Computed values

Ni5Mn (Cmmm); r2SCAN; maximum local magnetic moment: 3.54 μB; magnetic polarization J: 1.24 T; magnitude of the spin polarization at the Fermi level: 49 %; min(E_non-FM) − EFM: 54 meV per magnetic atom
Ba12MnRu3O28 (P1); HSE06; computed Eg (direct): 0.45 eV
SrHf(BO3)2 (R-3); G0W0@r2SCAN (with r2SCAN's spin-orbit coupling added); minimum vertical band gap from one-shot GW with spin-orbit coupling: 8.26 eV; computed offset of the smallest direct gap above the band gap in G0W0 with SOC: 0.10 eV
LaNi4Pt (Cmmm), (010) surface; r2SCAN (remark: on the LaPt side of (010), O next to La, H to Pt); final-state energy for H2O dissociation onto adjacent sites (r2SCAN): -2.39 eV
Ba2Bi2O5 (P21/c); r2SCAN+rVV10; V/N: 18 Å³ per atom
Sc4SrO6 (Cmcm); r2SCAN; V/N: 12 Å³ per atom
Ga9Ba19N9 (11-1) (C2/m); r2SCAN+rVV10; E_surf: 0.5 J m-2
hafnium titanate (P-1), Se_{i} defect; r2SCAN, against HSE06's band edges; depth of the donor charge transition level from the CBM: 2.28 eV; acceptor ionization energy: 3.42 eV; min(ET − EV, EC − ET) for the deepest defect level: 2.30 eV
RhCr3N (Pm-3m); HSE06; computed energy gap: 0.0 eV
PbGe3Se4 (Pmn21); r2SCAN+rVV10; V/N: 25 Å³ per atom
Mg2SrN2 (P-3m1), V_{Mg} (q = 0) defect, Mg-rich; r2SCAN; defect formation energy: 4.2 eV
V2O5 (Pmmn); HSE06; computed Eg (direct): 4.07 eV; density ρ: 3.12 g/cm³; decomposition energy (negative if stable): -34 meV atom⁻¹ [measured: smallest direct gap = 2.3 eV (powder, diffuse reflectance), density = 3.357 g/cm³]
Ag3AsS4 (I-42m), (001) surface; r2SCAN (remark: may be polar); E_surf: 0.6 J m-2
spinel CdAl2S4 (Fd-3m); r2SCAN; V/N: 20 Å³ per atom [measured: CdAl2S4 (I-4): volume = 22.82 Å³/atom (diffraction)]
LaNi4Si (Cmmm); r2SCAN; incompressibility: 148 GPa
ZrHf4N6 (Cmcm); r2SCAN; density ρ: 11.26 g/cm³; decomposition energy (negative if stable): 24 meV atom⁻¹; atomization energy per atom: 7.33 eV per atom; density of states at the Fermi energy: 0.23 per eV per atom
RhFeSb6 (C2/m); r2SCAN+rVV10; shear elastic modulus: 57 GPa; tensile modulus: 141 GPa
chalcopyrite lithium indium selenide; r2SCAN+rVV10; density ρ: 4.49 g/cm³; decomposition energy (negative if stable): -55 meV atom⁻¹; atomization energy per atom: 3.44 eV per atom [measured: LiInSe2 (orthorhombic, Pna21): density = 4.47 g/cm³]
zinc-blende magnesium telluride (110); r2SCAN+rVV10; E_vac − E_CBM (semilocal DFT): 3.03 eV; semilocal IP: 6.13 eV
dhcp lanthanum (P6_3/mmc); r2SCAN; incompressibility: 23 GPa [measured: bulk modulus = 24.5 GPa]
Cd4Te2SeS (110) (I-4), against: CdTe; band alignment (HSE06, as a correction to r2SCAN+rVV10); HSE06 conduction band offset relative to CdTe: -0.28 eV; HSE06 hole injection barrier from CdTe: 0.25 eV; barrier height min(Φe, Φh) from CdTe at the HSE06 level: -0.28 eV
6H-perovskite Ir2MgBa3O9; r2SCAN; V/N: 14 Å³ per atom
Ba2CsAs5 (Cmc2_1); HSE06; computed energy gap: 1.0 eV
Mg6SiO8 (Fm-3m); r2SCAN; V/N: 10 Å³ per atom
Cu4USi2 (Pnnm); r2SCAN; surface energy weighted by Wulff facet area fractions: 1.479 J m-2; Wulff shape flatness: 1.06; Wulff shape elongation: 1.01; degree of sphericity of the equilibrium crystal habit: 0.95; E_form (5 nm NP): -0.071 eV per atom
lithium zinc germanate (010) (Pc); HSE06, as a correction to r2SCAN+rVV10; ionization energy I from DFT-HSE06: 7.59 eV; HSE06 electron affinity: 2.51 eV
Ba7Sr8YO32 (P1); r2SCAN; incompressibility: 76 GPa
Sr2B2O5 (P21/c); r2SCAN; heat of formation: -3.0 eV per atom
Ga2ZnSc3 (12-34) (P-3m1); r2SCAN; work function φ: 3.6 eV
Mn2VSbO6 (P21/c); r2SCAN+U; incompressibility: 187 GPa
Rh3Ca2Sb (R-3m); PBEsol; magnetization M: 0.0 μ_B/atom
Bi5InLa8 (I-4); r2SCAN; magnetization M: 0.3 μ_B/atom